| Formula | Symmetry | measured | Theory | Result |
|---|---|---|---|---|
| MgCuLaTe3 | Cmcm | - | the learned potential PET-MAD, at its own relaxed structure and not DFT's | volume in a learned potential, at its own relaxed structure 27.16 Å³ per atom; formation energy in a learned potential, at its own relaxed structures -1.134 eV per atom; energy above rivals in a learned potential, at its own relaxed structures 58 meV per atom |
| SrZnO2 | Pnma | SrZnO2 (Pnma): band gap 3.95 eV (nanostructure, optical absorption edge) | DD-r2SCANH with spin-orbit coupling | calculated band gap 5.02 eV |
| RhRuO4 | I41md | - | DFT (r2SCAN) | net magnetic moment 0.00 μB per atom |
| calcite-type AlBO3 | R-3c | - | DD-r2SCANH | excess of the least direct gap over the band gap by DD-r2SCANH 0.11 eV |